Computed values

[HSE] ScIn2YN4 in P3m1, no. 156, under biaxial strain of +3% in the (11-20) plane: calculated lowest direct band-gap energy E_dir = 1.586 eV
[HSE06@PBE] Ga7AlAs8 in P3m1, no. 156: calculated lowest direct band-gap energy E_dir = 1.308 eV
[PET-OMat-S (machine-learned potential)] IrRu7Ge2Si6 in Pm, no. 6: ΔHf = -0.49 eV per atom
[PBEsol+D3(BJ)] GaAl5P3As3 in P3m1, no. 156: ΔHf = -0.41 eV per atom
[LDA] MgZn4S4Se in R3m, no. 160, +0.75% [1-100] uniaxial strain: volume per atom = 19.9 Å3/atom
[GGA-PBEsol] Ca2TiMnO6 in P4/mmm, no. 123: mass density = 4.300 g/cm3, mean nearest-neighbour distance = 2.027 Å, lattice constant a = 5.325 Å, c lattice constant = 3.799 Å, Mn-site bond length averaged over the 6 nearest neighbours = 1.866 Å
[PBE+U] Na3Gd3GaAs4 in P63mc, no. 186: ΔHf = -0.73 eV per atom
[LDA] ZnTiWO6 in Cm, +2% uniaxial strain along [100]: longest O bond length in the first coordination shell = 2.147 Å, average Poisson strain = -0.620 %
[r²SCAN] In in Fm-3m, no. 225: volume per atom = 26.4 Å3/atom [experimental value: In (I4/mmm): volume 26.14 Å³/atom (diffraction)]
[LDA] Ge2SbAlTe5 in P3m1, no. 156, under biaxial strain of +2% in the (0001) plane: ΔE vs. the undeformed cell = 5.941 meV atom⁻¹, average in-plane stress (tensile positive) = 1.683 GPa
[PET-OMat-S (machine-learned potential)] In3GaSb4 in R3m, no. 160: volume per atom = 35.0 Å3/atom
[LDA] VGe2Sb in R3m, no. 160, under biaxial strain of +2.4% in the (0001) plane: density of electronic states g(E) within roughly 0.2 eV on either side of the Fermi level = 0.767 states/eV per atom, average Fermi velocity = 2.416 10⁵ m/s, ΔE vs. the undeformed cell = 8.891 meV atom⁻¹, average in-plane stress (tensile positive) = 2.952 GPa
[PET-OMat-S (machine-learned potential)] TiMoGe in P-62m, no. 189: shear modulus (VRH average) = 63.35 GPa, polycrystalline Young's modulus (Hill) = 168.9 GPa, elastic stiffness coefficient c11 = 266.1 GPa, elastic stiffness coefficient c12 = 152.3 GPa, elastic stiffness coefficient c13 = 122.8 GPa, elastic stiffness coefficient c33 = 212.1 GPa
[PET-MAD-S 1.6 (machine-learned potential)] ZnHgS2 in P4/mmm: ΔHf = -0.32 eV per atom
[GGA-PBEsol] Ga5AlN6 in P3m1, no. 156, (0001)-plane biaxial strain: -1.5%, cell clamped out of plane: mean nearest-neighbour distance = 1.912 Å, shortest Al–neighbor distance in the first coordination shell = 1.883 Å, longest Al bond length in the first coordination shell = 1.896 Å
[GGA-PBEsol] Cs2ZnSeSO6 in R-3m, no. 166, under biaxial strain of +1% in the (0001) plane (remark: doubtful): hole effective mass mh* harmonically averaged over directions = 7.861 m_0